DFT results

## InSbSe2Te in R3m
PBE+D3(BJ) results
average volume per atom: 27.4 Å3/atom

## NiCoGe2 in Pmc21, +1.5% isotropic strain within the (100) plane
PET-OMat-S (machine-learned potential) results
average volume per atom: 13.5 Å3/atom

## ZrSiO4 in P63mc, +2% biaxial strain in the (0001) plane
SevenNet-0 (machine-learned potential) results
average volume per atom: 24.3 Å3/atom
experiment: unstrained ZrSiO4 (I41/amd): volume 10.93 Å³/atom (diffraction)

## CoFeMn2 in Pmmm
MEAM (force field) results
remark: doubtful: it relaxed to a cell whose proportions differ from the given one's by over 8%; without LO-TO splitting
top zone-centre optical mode: 286 cm-1

## W3GeSi5 in Cm, under +3% shear between [001] and [010]
PBE results
⟨dNN⟩: 2.600 Å
shortest Si–X distance (X in the first shell): 2.588 Å
maximum first-shell bond length around silicon: 2.724 Å

## TaHfSe4, two-dimensional crystal, isotropic in-plane strain of +3%
r²SCAN results
remark: without LO-TO splitting
top zone-centre optical mode: 234 cm-1

## ZnCd5Se6 in R3
PBE results
conduction-band effective mass: 0.06 m_e

## Au8S in F-43m, pressure: 2 GPa
LDA results
calculated E_gap: 0.00 eV

## ordered W0.5Mo0.5Te2, two-dimensional crystal
HSE03 results
remark: doubtful: this k-mesh is coarse for a metal
work function: 4.66 eV

## SnCdSi2O7 in C2, +1.5% isotropic strain within the (001) plane
PBE0@PBE results
calculated E_gap: 4.91 eV

## Sc3GaO6 in R3, under biaxial strain of +2% in the (0001) plane, other dimensions fixed
PET-OMAD-S (machine-learned potential) results
total energy per atom referenced to zero strain: 12.58 meV/atom
average in-plane normal stress (+ tensile, − compressive): 8.755 GPa

## SbFeNi2O6 in R3, +2% isotropic strain within the (0001) plane
PBE results
average volume per atom: 10.6 Å3/atom

## Sn2PbBaO6 in P4/mmm
PBEsol results
lattice constant a: 4.107 Å
lattice parameter c: 8.204 Å
crystal density: 8.136 g/cm³
⟨dNN⟩: 2.216 Å
shortest Sn–X distance (X in the first shell): 2.029 Å
maximum first-shell bond length around tin: 2.073 Å

## FeAs in Fm-3m
WC results
remark: not the ground state
magnetic moment: 1.16 μB per atom

## diiron trisulfide in R-3c
CHGNet 0.3.0 (machine-learned potential) results
average volume per atom: 13.9 Å3/atom

## RuTiP in P-62m
PBEsol results
average DOS within approximately ±0.2 eV of the Fermi level: 0.750 states/eV per atom

## MnCd4S5 in R3m, -2% isotropic strain within the (0001) plane
WC results
maximum local spin moment: 4.579 Bohr magnetons
total energy per atom referenced to zero strain: 5.837 meV/atom
average in-plane normal stress (+ tensile, − compressive): -1.949 GPa

## AlScYN3 in Imm2, ε_[001] = -1.2%, uniaxial
PET-OMAD-S (machine-learned potential) results
total energy per atom referenced to zero strain: 1.972 meV/atom
uniaxial tensile stress (negative in compression): -4.701 GPa

## Au4OS in P-43m
rSCAN results
conduction-band effective mass: 0.49 m_e

## In3Li in Pm-3m, fixed YIn3 cell
PBEsol results
remark: doubtful
average DOS within approximately ±0.2 eV of the Fermi level: 0.483 states/eV per atom
mean Fermi speed: 10.10 10⁵ m/s

## ferroelectric lithium metatantalate in R3c, -0.5% isotropic strain within the (0001) plane
PBE results
lattice constant a: 5.167 Å
lattice parameter c: 13.97 Å
crystal density: 7.276 g/cm³
⟨dNN⟩: 1.952 Å
shortest Li–X distance (X in the first shell): 2.048 Å
maximum first-shell bond length around lithium: 2.307 Å
experiment: unstrained LiTaO3 (R3c): a = 5.154, c = 13.783 Å (single crystal), density 7450 kg/m³ (single crystal, trigonal 3m)

## hexagonal-diamond germanium
PBEsol results
average volume per atom: 22.9 Å3/atom
experiment: Ge (Fd-3m): volume 22.63 Å³/atom (298 K, diffraction)

## SnGeSiO6 in P2
SevenNet-0 (machine-learned potential) results
formation energy: -1.92 eV/atom

## strontium digallide in P6/mmm
MACE-MPA-0 (machine-learned potential) results
second-order elastic constant C44: 28.15 GPa
Poisson's ratio (Hill): 0.198
polycrystalline longitudinal sound velocity: 4.172 km/s
isotropic aggregate VS: 2.561 km/s
Debye characteristic temperature from elastic data: 283.7 K